Simulation summary

YScSi2O7 [C2]
functional: PET-MAD-S 1.6 (machine-learned potential)
average volume per atom: 12.2 Å³/atom

Ta2WMoP4 [P3m1]
functional: DFT (PBEsol)
average volume per atom: 14.8 Å³/atom

ordered TlCl0.5Br0.5 [R-3m]
functional: PET-OMAD-S (machine-learned potential)
average volume per atom: 33.4 Å³/atom

Pt2CuAl [P4/mmm], (100)-plane biaxial strain: +0.5%
functional: PET-MAD-S 1.6 (machine-learned potential)
average volume per atom: 13.9 Å³/atom

KTaO3 [Amm2]
functional: r2SCAN meta-GGA
average volume per atom: 12.7 Å³/atom
expt.: KTaO3 (Pm-3m): volume = 12.69 Å³/atom (298 K, diffraction)

Au5Sn [R32], -1.5% uniaxial strain along [1-100]
functional: PET-OMat-S (machine-learned potential)
average volume per atom: 18.9 Å³/atom
expt.: unstrained Au5Sn (R32): volume = 17.88 Å³/atom (diffraction)

PbSn4S5 [I4/mmm], -2% axial strain in the [110] direction
functional: DFT (PBEsol)
average volume per atom: 23.6 Å³/atom

cubic Ag2O, (001)-plane biaxial strain: -0.8%
functional: DFT (PBEsol)
average volume per atom: 17.3 Å³/atom
expt.: unstrained Ag2O (Pn-3m): volume = 17.50 Å³/atom (diffraction)

TiVSi4 [F222]
functional: MACE-MPA-0 (machine-learned potential)
average volume per atom: 13.2 Å³/atom

ordered ReS0.25Te1.75 [Cm]
functional: rev-vdW-DF2
average volume per atom: 24.1 Å³/atom

GaVTe4 [P2/m]
functional: PBE+D3(BJ)
average volume per atom: 25.6 Å³/atom

α-LiFeO2-type LiInO2, (001)-plane biaxial strain: +1.5%
functional: DFT (PBEsol)
average volume per atom: 11.0 Å³/atom